Computed values

Crystal & Space group & measured & Theory & Heat of formation [eV atom⁻¹] \\
\hline
Bi3Ni2TaO9 & P21/c & - & r2SCAN+U & -1.76 \\
triclinic Cs6Ni5O9(O2) & P-1 & - & r2SCAN+U & -1.20 \\
monoclinic BiSbAs2 & Pm & - & r2SCAN+rVV10 & -0.02 \\
orthorhombic MgHgSb4 & F222 & - & r2SCAN+rVV10 & -0.07 \\
beta-Mo2N & - & formation enthalpy -81.89 kJ/mol (powder, 298 K, combustion calorimetry) & r2SCAN meta-GGA & -0.31 \\
YHf3S6 & I41/amd & - & r2SCAN+rVV10 & -1.88 \\
orthorhombic MgMnGe & Pnma & - & r2SCAN meta-GGA & -0.27 \\
tetragonal LiTi4N4 & I4/mmm & - & DFT (PBEsol) & -1.66 \\
orthorhombic LaOI & Imm2 & - & r2SCAN+rVV10 & -3.07 \\
orthorhombic HfPt3Cu2Be12 & Imm2 & - & DFT (PBEsol) & -0.45 \\
tetragonal Tl2Ca2Pb2Mg3Ge4S16 & I-42d & - & HSE06 hybrid DFT & -0.94 \\
KGeSb & R-3m & - & r2SCAN+rVV10 & -0.34 \\
AgGaGeSe4 & I-4 & - & r2SCAN+rVV10 & -0.44 \\
CdZnGa3As3S2 & Pmn21 & - & r2SCAN meta-GGA & -0.61 \\
tetragonal Ca4RuSi & P4/nmm & - & r2SCAN meta-GGA & -0.34 \\
MgCd2Sb2 & I41/acd & - & r2SCAN+rVV10 & -0.19 \\